Formula & Space group & System & Functional & Remark & Result & measured \\
\hline
CaNi2AgZn2 & P-3m1 & - & LDA & - & volume 15.6 Å³ per atom & - \\
InPtTi$_{6}$ & Pm$\bar{3}$ & - & LDA+SOC & - & DOS near E$_{F}$ (about ±0.2 eV) 1.281 states/eV per atom & - \\
S$_{2}$SeSn$_{4}$Te & Pm & - & r2SCAN+rVV10 & - & average distance d$_{avg}$ from Te to the 3 nearest atoms 2.940 Å; average distance d$_{avg}$ from Se to the 3 nearest atoms 2.763 Å & - \\
AsNbZr & I4/mmm & constrained to the ZrNbSb lattice & HSE06 & without LO-TO splitting & maximum zone-center phonon frequency (no LO-TO splitting) 228 cm^-1 & - \\
O$_{6}$Sb$_{2}$SnSr & R3 & +4.5% axial strain in the [0001] direction & evGW@r2SCAN & - & computed energy band gap 5.43 eV & - \\
Cu$_{2}$Sn$_{2}$Sr & C2/m & +2% axial strain in the [001] direction & r2SCAN-L & - & DOS near E$_{F}$ (about ±0.2 eV) 0.383 states/eV per atom & - \\
Be$_{3}$S$_{5}$SeZn$_{3}$ & P3m1 & +2% (0001) biaxial strain & r²SCAN & - & volume 18.0 Å³ per atom & - \\
rutile NbO$_{2}$ & - & under 2.5 GPa pressure & OFR2 & - & volume 11.6 Å³ per atom & NbO2 (I41/a) at ambient pressure: volume 11.72 Å³/atom (diffraction) \\
BaSrTe$_{4}$Ti & P2$_{1}$/m & - & PET-OMat-S (machine-learned potential) & - & E$_{form}$ -1.25 eV per atom & - \\
Br$_{2}$ClK$_{3}$ & Cmcm & - & TASK & - & computed energy band gap 7.94 eV & - \\
FeHfInIr & F$\bar{4}$3m & +1.2% (110) biaxial strain & PBEsol+DMFT & - & computed energy band gap 0.00 eV & - \\
N$_{6}$NbTi$_{2}$Zr$_{3}$ & P3m1 & - & PBEsol & without LO-TO splitting & maximum zone-center phonon frequency (no LO-TO splitting) 559 cm^-1 & - \\
BaGa$_{2}$InZn & Imm2 & - & MACE-MPA-0 (machine-learned potential) & - & lowest optical-branch frequency at the BZ center (negative for an imaginary mode) 58.49 cm^-1 & - \\
CaCuLaNi & Amm2 & - & r²SCAN & - & volume 23.2 Å³ per atom & - \\
InAlN2 & R3m & -0.8% biaxial strain in the (10-10) plane & r²SCAN & - & lattice parameter a 3.311 Å; lattice constant c 16.29 Å; density ρ 5.509 g cm⁻³; average nearest-neighbor distance ⟨d$_{NN}$⟩ 1.941 Å; shortest N–neighbor distance in the first coordination shell 1.845 Å; longest N bond length in the first coordination shell 2.169 Å & - \\
r-BS & R$\bar{3}$m & - & mTASK & - & computed energy band gap 2.94 eV & optical gap 3.1 eV (rhombohedral (r-BS), powder, absorption onset at 400 nm, p-type, UV-vis absorption) \\
Mo$_{4}$TaW$_{3}$ & Pmmm & - & PET-OMat-S (machine-learned potential) & - & volume 16.2 Å³ per atom & - \\
In$_{2}$NbO$_{8}$Ta & P2 & +0.75% (010) biaxial strain & PBEsol & without LO-TO splitting & maximum zone-center phonon frequency (no LO-TO splitting) 790 cm^-1 & - \\
rhombohedral ordered GeS0.25Se0.25Te0.5 & #160 & under 3 GPa pressure & HSE06 & - & computed energy band gap 0.53 eV & - \\
Na2Ag3Br5 & C2/m & - & r²SCAN & - & electron band mass 0.27 m₀ & - \\
cubic CaO$_{3}$Sn & - & - & LDA & - & lowest optical-branch frequency at the BZ center (negative for an imaginary mode) -152.4 cm^-1 & - \\
Mo$_{5}$Ta$_{3}$ & Cmmm & - & PET-MAD-S 1.6 (machine-learned potential) & - & isotropic shear modulus μ (Hill approximation) 83.64 GPa; isotropic Young's modulus in the Voigt–Reuss–Hill (VRH) scheme 217.5 GPa; Voigt-Reuss-Hill Poisson ratio ν$_{VRH}$ 0.300; polycrystalline longitudinal elastic wave velocity v$_{l}$ 4.770 km/s; polycrystalline shear wave velocity 2.548 km/s; elastic-constant Debye temperature T$_{D}$ 333.0 K & - \\
Br$_{2}$Sn & C2/m & -1.5% axial strain in the [100] direction & DD-PBE0+SOC & - & computed minimum direct energy gap 2.915 eV & unstrained Br2Sn (Pnma): band gap 3.4 eV \\
VRh & Cmmm & +3% biaxial strain in the (100) plane & HISS & - & computed energy band gap 0.00 eV & - \\